First-principles data

When O4S4TiZr3 in P4mm (wavelength: 193) is calculated with hybrid DFT (HSE06), the refractive index at 193 nm on HSE06's bands is 2.62 and the birefringence at 193 nm on HSE06's bands is 0.273.
In experiments on Br2Hg (Cmc21), the band gap is 3.3 eV. When Br2Hg in R-3m is calculated with hybrid DFT (HSE06), the theoretical band gap is 2.63 eV.
We ran DFT (PBEsol) on Sc3B3N in C2/m and found that its shear modulus is 157 GPa and its Young's modulus is 362 GPa.
We ran hybrid DFT (HSE06) on NaAlSi7P2 in R3m and found that its net magnetic moment is 0.00 μB per atom.
We ran DFT (r2SCAN) on TiV2AlC2 in P63/mmc and found that its net magnetic moment is 0.00 μB per atom.
We ran r2SCAN+rVV10 on K4CuIn5Se10 in P-1 and found that its shear modulus is 15 GPa and its Young's modulus is 36 GPa.
When Be5PoTe4 in I-4m2 (temperature: 300) is calculated with Boltzmann equation in r2SCAN+rVV10, the mean lattice thermal conductivity in r2SCAN with dispersion forces at 300 K is 39.8 W/(m K), the lattice thermal conductivity in its worst direction at 300 K by the Boltzmann equation in r2SCAN is 22.40 W/(m K), the ratio of the best direction's lattice thermal conductivity to the worst's at 300 K by the Boltzmann equation in r2SCAN is 2.16, the mean width of the phonons, as a share of their frequency, at 300 K by the Boltzmann equation in r2SCAN is 0.26 % and the share of the lattice thermal conductivity that is tunnelling between modes at 300 K by the Boltzmann equation in r2SCAN is 0.35 %.
When BRh in F-43m is calculated with r2SCAN+rVV10, the net magnetic moment is 0.00 μB per atom.
We ran PBEsol+U on K5MnZrNbO5F6 in P-421m and found that its static dielectric constant is 38.1.
When MgRhB in Pnma is calculated with DFT (r2SCAN), the resistivity at 300 K of a square wire 8 nm wide in r2SCAN is 32.3 μΩ cm.
When Cs2Mo3O12Ti in P321 is calculated with DFT (r2SCAN), the net magnetic moment is 0.00 μB per atom.
We ran TASK on Li3P2Y in P-3m1 and found that its theoretical excess of the least direct gap over the band gap in TASK is 1.02 eV.